When Mg2CdS3 (space group Cmc21, no. 36) is calculated with r2SCAN, averaged at 300 K, over all directions, the average hole effective mass is 1.89 m_0. When Zr11VO24 (space group P1, no. 1) is calculated with r2SCAN+U, with HSE06's ε∞, the low-frequency dielectric constant is 19.7. We ran r2SCAN on rock-salt YP and found that its net magnetic moment μ is 0.00 μB/atom. We ran r2SCAN on WAlC2 (space group P63/mmc, no. 194) and found that its middle principal plasma frequency normalised by the highest is 0.93, its solar-weighted absorptance of a planar surface is 58 %, its daylight transmittance at a film thickness of 10 nm is 61 %, its localised surface plasmon Q factor (−ε_1/ε_2) for 633 nm light is 0.00, its reflectance at 633 nm is 25 % and its reflectance contrast between polarisations at 633 nm is 2 points. When SmAcBe2O5 (space group C2, no. 5) is calculated with HSE06 (remark: 4f levels left out), the computed E_g (direct) is 5.84 eV and the computed E_gap with SO coupling is 5.80 eV. When CaNiCo2O6 (space group R-3, no. 148) is calculated with r2SCAN+rVV10, the density is 4.71 g/cm3, the energy above the convex hull of competing phases is 13 meV per atom and the E_coh per atom is 5.15 eV per atom. When ordered CeTa1.5Nb1.5S6 (space group P-62m, no. 189) is calculated with HSE06, the computed energy band gap is 1.04 eV. When zinc-blende CdSe (space group F-43m, no. 216) is calculated with r2SCAN+rVV10, the formation energy per atom is -0.73 eV per atom. When CdSe (α, P63mc) is measured, the formation enthalpy is -139 kJ/mol, or -0.7203 eV/atom (298.15 K, from vapour pressure at 813-1013 K, Knudsen effusion). When the (101) surface plane of Ga4BiSb3 (space group I-42m, no. 121) is calculated with r2SCAN, the surface energy σ is 0.63 J/m2. We ran r2SCAN on BSO4F (space group P3, no. 143) and found that its cell volume per atom is 12.8 A^3/atom. When CuFeO2 (space group I-4m2, no. 119) is calculated with r2SCAN+U, the largest atomic magnetic moment is 3.70 μB, the magnetic polarization J is 0.00 T and the energy gain of the FM state over the most stable alternative spin configuration is -230 meV per magnetic atom. When CuFeO2 (delafosite, R-3m) is measured, the ordered moment is 4.4 μB (for Fe). When CuFeO2 (delafossite, rhombohedral, R-3m) is measured, the saturation moment per atom is 1.25 μB (powder, in a saturating field, 8 K, pulsed-field magnetization). We ran r2SCAN on CdGa2SiN4 (space group R-3, no. 148) and found that its bulk elastic modulus is 112 GPa. When Sr2AgCu2V3O12 (space group C2/c, no. 15) is calculated with r2SCAN+U (remark: the magnetic order is undecided), the net magnetic moment μ is 0.05 μB/atom. When Bi2Sn2Te3 (space group R-3m, no. 166) is calculated with r2SCAN, the current spin polarisation (positive for majority spin) is 0.00 %, the minimum plasma frequency over all directions is 4.61 eV, the plasma frequency maximized over polarization directions is 4.68 eV, the ρλ is 15.9 10⁻¹⁶ Ω m², the resistivity times electron mean free path along the axis where the product is smallest is 15.7 10⁻¹⁶ Ω m² and the ρ_0λ along the worst transport axis is 16.0 10⁻¹⁶ Ω m². We ran HSE06+D3 on BaTe3O8 (space group P42/m, no. 84) and found that its formation energy per atom is -1.47 eV per atom. When Sr3LuBi3 (space group P213, no. 198) (temperature: 600, bands: hse06, carriers: holes, doping: 19) is calculated with AMSET without the carriers' screening of phonons (r2SCAN's bands fitted to HSE06's, with spin-orbit coupling), the AMSET-calculated hole mobility μ_h at 600 K is 91 cm2/V·s, the hole drift mobility along the second-best axis at T = 600 K from AMSET is 91 cm2/V·s, the fraction of hole scattering due to polar phonons in the pure crystal at 600 K is 98 %, the intrinsic hole–polar-phonon scattering rate at 600 K is 85.5 per ps, the μ_p from AMSET at 600 K and 10¹⁹ holes/cm³ is 83 cm2/V·s and the AMSET-predicted p-type electrical conductivity at a carrier density of 10¹⁹ cm⁻³ and T = 600 K is 134 S/cm.